Calculated properties

When Al2CuIrRu2 (P4/mmm) is calculated with DFT (r2SCAN), the mean atomic volume is 13.1 A^3/atom.
When In2S4Sr (Cccm) (+3% shear, axes [010] and [100]) is calculated with DFT-PBE, the mean nearest-neighbour (NN) spacing is 2.567 Å, the shortest S–neighbor distance in the first coordination shell is 2.454 Å and the distance from sulfur to the furthest atom in its first coordination sphere is 2.579 Å.
When Sn3GeO8 (Immm) is calculated with rigid-ion Morse (force field), the mean atomic volume is 11.3 A^3/atom.
When K2O4W (Fd-3m) is calculated with DFT-PBEsol, the mean atomic volume is 17.4 A^3/atom. Experimentally, K2O4W (C2/m) has a volume of 18.36 Å³/atom (diffraction).
We ran DFT (r2SCAN) on Al12Hf3Sc (P4mm) and found that its calculated E_gap is 0.00 eV.
When CoW15 (Pm-3m) is calculated with DFT-PBEsol, the spin polarization near the Fermi level is -6.09 % and the largest local magnetic moment (spin contribution) is 1.300 μB.
We ran PET-OMat-S (machine-learned potential) on MoNb2O6 (P42/mnm) (remark: doubtful: it relaxed to a cell whose proportions differ from the given one's by over 8%) and found that its bulk elastic modulus is 189 GPa.
When AsIMg2 (P3m1) (biaxially strained by -2.25% in the (10-10) plane) is calculated with r²SCAN0, the calculated E_gap is 3.33 eV.
We ran LDA (VWN) on AlGa2LaO6 (R3) (in the unit cell of InAlGa2O6) and found that its calculated E_gap is 3.44 eV.
We ran DFT-PBE on ordered Cd0.5Zn0.5Ga2O4 (C2/m) (biaxially strained by -1% in the (001) plane) and found that its average electron effective mass is 0.19 m₀.
We ran DFT-PBEsol on a two-dimensional crystal of ordered W0.5Mo0.5Se2 (in the unit cell of WMoS4) and found that its calculated smallest direct gap is 1.408 eV.
When TaSTe (P-6m2) is calculated with PBE+D3(BJ), the mean atomic volume is 21.4 A^3/atom.
We ran DFT-PBE on Mo2ReS6 (Cm) (biaxially strained by -3% in the (001) plane) and found that its DOS within ~0.2 eV of EF is 0.346 states/eV per atom.
We ran DFT-PBEsol on ordered Si1.5Ge1.5N4 (R3) (remark: doubtful) and found that its reciprocal of the direction-averaged inverse hole effective mass is 1.488 m₀.
We ran PET-OMat-S (machine-learned potential) on MoNbS8Ta2 (P-6m2) (remark: doubtful: it includes the strain energy of another functional's geometry) and found that its formation energy is -0.97 eV per atom.
We ran HSE06@PBE on alpha-cristobalite SiO2 (P41212) and found that its calculated smallest direct gap is 7.373 eV. Experiment gives SiO2 (P42/mnm) an optical gap of 8.75 eV (single crystal, 290 K, optical absorption threshold).
When cubic NaTaO3 (Pm-3m) is calculated with vdW-DF-C09, the mean atomic volume is 12.3 A^3/atom. In experiments on NaTaO3 (Pm-3m), the volume is 12.15 Å³/atom (diffraction).
We ran DFT-PBE on LaNdBi2 (R-3m) (-3% biaxial strain in the (0001) plane) (remark: doubtful) and found that its DOS within ~0.2 eV of EF is 0.945 states/eV per atom and its spin polarization near the Fermi level is 71.47 %.
We ran DFT-PBEsol on As2CdLaLi (Pmmm) (pressurized to 5 GPa) and found that its unit cell dimension a is 3.956 Å, its lattice constant b is 4.069 Å, its lattice constant c is 6.134 Å, its ρ_calc is 6.864 g/cm³ and its mean nearest-neighbour (NN) spacing is 2.733 Å.
When As3Cr5Fe (Imm2) is calculated with DFT-PBE, the formation energy is -0.05 eV per atom.
When HgMn2Te3 (I-4m2) is calculated with PET-OMat-S (machine-learned potential) (remark: not the ground state; without LO-TO splitting), the maximum zone-center phonon frequency (no LO-TO splitting) is 177 cm-1.
When CCo3Ta3 (Fd-3m) is calculated with DFT-PBE, the unit cell dimension a is 11.30 Å. Measurements on it find a = 11.618 Å (eta (filled Ti2Ni type)).
When N3Sc2Y (P-3m1) (under uniaxial strain of -1% in the [0001] direction) is calculated with DFT (r2SCAN), the mean atomic volume is 12.4 A^3/atom.
We ran Stillinger-Weber (force field) on SSe5Zn6 (P3m1) (remark: without LO-TO splitting) and found that its maximum zone-center phonon frequency (no LO-TO splitting) is 438 cm-1.
We ran MACE-MPA-0+D3(BJ) (machine-learned potential) on Ga6SbAs5 (P3m1) and found that its formation energy is -0.26 eV per atom.
When BaBi2Mg2 (P-3m1) is calculated with DFT (LDA), the formation energy is -0.70 eV per atom.
We ran PET-MAD-S 1.6 (machine-learned potential) on Al2BGaSb4 (Cm) and found that its softest optical mode frequency at q = 0 (negative if unstable) is 55.44 cm-1.
We ran DFT (r2SCAN) on MoSi2Ti (Pmc21) and found that its DOS within ~0.2 eV of EF is 0.708 states/eV per atom.
When CoCu2Ni3Sn2 (Pm) is calculated with DFT-PBEsol, the DOS within ~0.2 eV of EF is 0.708 states/eV per atom and the spin polarization near the Fermi level is -11.68 %.
When AlInO3 (R3) is calculated with DFT-PBE, the reciprocal of the direction-averaged inverse hole effective mass is 2.109 m₀.
When rhombohedral BaTiO3 (R3m) (-0.8% uniaxial strain along [0001]) is calculated with DFT-PBEsol (remark: doubtful), the reciprocal of the direction-averaged inverse hole effective mass is 1.299 m₀.
We ran PET-OMat-S (machine-learned potential) on WRuO4 (P-421m) (+1% biaxial strain in the (001) plane) and found that its E_strain is 2.911 meV per atom and its mean biaxial stress (tension positive) is 4.014 GPa.